(001) ScNdSi surface [I4/mmm] | PBEsol | work function: 2.50 eV
antifluorite lithium selenide | r2SCAN+rVV10 | elongation ratio of the Wulff shape: 1 | particle flatness (Wulff model): 1 | mean specific surface energy of the Wulff polyhedron: 0.42 J/m² | formation energy at a particle size of 5 nm: -1.354 eV/atom | Wulff shape sphericity Ψ: 0.846
Tm2S3 (thulium(III) sulfide) [Pnma], (013)-oriented surface | r2SCAN+rVV10 | surface energy γ: 0.89 J/m²
(11-20) CoMoTi4 surface [P3m1], slab: large | r2SCAN | adsorption energy E_ads of H at the r2SCAN level: -1.13 eV | adsorption energy E_ads of N at the r2SCAN level: -3.07 eV | difference in adsorption energies (H minus N) at the r²SCAN level: 1.94 eV
ErAsO4 [I41/amd] | r2SCAN | electronic contribution to the dielectric constant from r2SCAN: 3.36
Zr5Si4 [P4_12_12], rhodium dissolved at low concentration | r2SCAN | solution enthalpy ΔH_sol of rhodium: -0.25 eV | solution energy of Rh at the solubility limit: 1.26 eV | ΔV per Rh atom: -11.4 Å³
MgHfO3 [R3c] | HSE06 | calculated min. direct gap: 6.97 eV
wurtzite lithium bromide [P6_3mc] | HSE06 | volume per atom: 25.2 Å3/atom; vs measured: LiBr (Fm-3m): volume = 20.81 Å³/atom (diffraction)
(110) BeAg2SiSe4 surface [I-4] | the study of adsorption in HSE06+D4 (starting from r2SCAN's structures) (remark: at this coverage) | H adsorption energy (HSE06+D4): 0.55 eV
La3NS3 [Pnma], (100) surface | r2SCAN+D4 | surface energy γ: 0.55 J/m²
InMg2AgTe4 [I-42m] | r2SCAN+rVV10 | E_form: -0.67 eV/atom
Co2B (dicobalt boride) [I4/mcm] | r2SCAN+rVV10 | E_form: -0.20 eV/atom
Pd4InSb [Pnma] | r2SCAN | net magnetic moment μ: 0.00 μB per atom
AlLaGe2O7 [P2_1/c] | r2SCAN | net magnetic moment μ: 0.00 μB per atom
Cu2HgSiTeS3 [Cm] | r2SCAN | electronic contribution to the dielectric constant from r2SCAN: 9.19
Mg8FeAl15O32 [R-3m] | r2SCAN | mass density: 3.64 g/cm3 | ΔE vs. competing phases: 8 meV atom⁻¹ | atomization energy per atom: 6.09 eV/atom